Within GGA-PBE, hafnium titanium molybdenum silicide (HfTiMo2Si4) (Pm, #6) (remark: doubtful: it includes the strain energy of another functional's geometry) is found to have a heat of formation of -0.5 eV/atom. VMoC2 (R-3m) was studied in GGA-PBE (remark: doubtful: it includes the strain energy of another functional's geometry), where its heat of formation equals -0.2 eV/atom. intermetallic AgInSn2 (P-6m2, #187) was studied in WC, where its heat of formation equals 0.0 eV/atom. Zr3SiO8 (Amm2, #38) was studied in SevenNet-l3i5 (machine-learned potential), where its heat of formation equals -2.9 eV/atom. lead magnesium tin telluride (Pb4MgSnTe6) (P-3m1, #164) was studied in MACE-MPA-0 (machine-learned potential), where its heat of formation equals -0.5 eV/atom. Within GGA-PBEsol, intermetallic Ni4Mn3Al (Im-3m, #229) is found to have a heat of formation of -0.1 eV/atom. intermetallic Pt3Cu5 (P2/m, #10) was studied in LDA (remark: doubtful: it includes the strain energy of another functional's geometry), where its heat of formation equals -0.1 eV/atom. Within PET-OMat-S (machine-learned potential), intermetallic CoNi2Cu2 (R-3m, #166) is found to have a heat of formation of 0.0 eV/atom. Within GGA-PBE, Hg2SSe (Amm2, #38) (remark: doubtful: it includes the strain energy of another functional's geometry) is found to have a heat of formation of 0.1 eV/atom. Within GGA-PBE, LaMnSbO (P4/nmm, #129) (remark: not the ground state) is found to have a heat of formation of -1.7 eV/atom. magnesium iron tin hydride (MgFeSn2H6) (Amm2, #38) was studied in GGA-PBEsol (remark: doubtful: it includes the strain energy of another functional's geometry), where its heat of formation equals 0.2 eV/atom. Li2CuTeS3I (Cm, #8) was studied in WC (remark: doubtful: it includes the strain energy of another functional's geometry), where its heat of formation equals -0.6 eV/atom. Within MACE-MPA-0 (machine-learned potential), CsSnI2Br (Imma, #74) (C2/m order) is found to have a heat of formation of -1.2 eV/atom. strontium zirconium oxide (SrZrO3) (Imma, #74) was studied in vdW-DF-cx (remark: doubtful: it includes the strain energy of another functional's geometry), where its heat of formation equals -3.6 eV/atom. When SrZrO3 (Pnma) is measured, the formation enthalpy is -422.6 kcal/mol (298 K). gallium aluminum phosphide (GaAl2P3) (Cc, #9) was studied in GGA-PBEsol, where its heat of formation equals -0.5 eV/atom. cadmium chromium silicide (CdCrSi) (C2, #5) was studied in GGA-PBE (remark: doubtful: it includes the strain energy of another functional's geometry), where its heat of formation equals 0.3 eV/atom. Within SevenNet-l3i5 (machine-learned potential), Y2GeSiO7 (Cm, #8) is found to have a heat of formation of -2.9 eV/atom. Within GGA-PBE, Y4N3F3 (C2) (remark: doubtful: it includes the strain energy of another functional's geometry) is found to have a heat of formation of -2.5 eV/atom. Within GGA-PBEsol, B2 FeTi is found to have a heat of formation of -0.5 eV/atom. Experimentally, it has a formation enthalpy of -45 kJ/mol (at 298 K, by solution calorimetry). Within r2SCAN+SOC, lanthanum aluminum germanide (LaAlGe) (I41md, #109) is found to have a heat of formation of -0.8 eV/atom. Within SCAN, titanium tungsten molybdenum silicide (TiWMo2Si8) (I-4m2, #119) (remark: doubtful: it includes the strain energy of another functional's geometry) is found to have a heat of formation of -0.4 eV/atom. Cd5HgS3Te3 (P3m1) was studied in GGA-PBE, where its heat of formation equals -0.4 eV/atom. Within GGA-PBEsol, Ge3SSeTe (P3m1) is found to have a heat of formation of -0.2 eV/atom. Within PET-OMat-S (machine-learned potential), indium gallium arsenide (In2GaAs3) (Cm, #8) (Cm order) is found to have a heat of formation of -0.3 eV/atom.